Calculated properties

Crystal, Space group, System, Theory, Remark, Volume [Å³/atom], experiment
CsRbPdC₂, P3m1, -, LDA, -, 26, -
rock-salt InN, -, -, MACE-MPA-0 (machine-learned potential), -, 13, InN (P63mc): volume = 15.39 Å³/atom (diffraction)
IrMo₄Al₅, P4/mmm, -, PBEsol, -, 15, -
Hf₃IrAu₂Al₃, P6̄2m, -, r2SCAN, -, 18, -
FeCu3C6N6, P-31m, -, PBEsol, doubtful, 16, -
TaOsAgO₆, P312, -, PBEsol, -, 12, -
FeCoAs, P6̄2m, -, LDA, -, 12, -
Pb₃O₄, Pbam, -, SevenNet-l3i5 (machine-learned potential), -, 18, "Pb3O4 (P42/mbc): volume = 18.20 Å³/atom (293 K, diffraction)"
TiZnAl, P63/mmc, +1% uniaxial strain along [1-100], MACE-MPA-0 (machine-learned potential), -, 15, -
MgGa₂SiAs₄, C2, -, r2SCAN, -, 23, -
Al4ZrTi2O12, R-3, -1.5% uniaxial strain along [11-20], PBEsol, -, 10, -
Ni₂Mn, P3̄m1, -, TM, not the ground state; doubtful, 11, -
TaPt₆Pb, P4/mmm, -, PET-MAD-S 1.6 (machine-learned potential), -, 17, -
ordered Si₀.₅Ge₀.₅C, P3m1, under 8 GPa, HSE06, -, 11, -
Ba₃GaO₄F, I4/mcm, -, PBEsol, -, 17, -
CuPbF6, P-3, -, r2SCAN, -, 14, -
ordered Ga₀.₆Al₀.₄P₀.₈As₀.₂, R3m, +0.5% isotropic strain within the (0001) plane, MS1, -, 21, -
Sc₆Zn₆SnPb₂, C2/m, -, PBEsol, -, 19, -
TiVPd₄, C2/m, -, r2SCAN, -, 15, -
MgTe, F-43m, at 1.5 GPa, PBEsol, -, 32, MgTe (P63mc) at ambient pressure: volume = 33.00 Å³/atom (diffraction)
Ge₃Bi₂Te₆, R3m, "ε_[112̄0] = +1.5%, uniaxial", rVV10, -, 33, unstrained Ge3Bi2Te6 (R3m): volume = 28.37 Å³/atom (diffraction)
Mn₂Zn₂N, P4/mmm, -, LDA, -, 12, -
ordered Mg₀.₂₅Zn₀.₇₅Se, Cm, "Cm-type order, 42% pairs of dissimilar atoms", r2SCAN, -, 24, -
pentaerythritol (C₅H₁₂O₄), -, under 2 GPa, HSE06+D3, -, 7, "C5H12O4 (I-4) at ambient pressure: volume = 7.49 Å³/atom (15 K, diffraction)"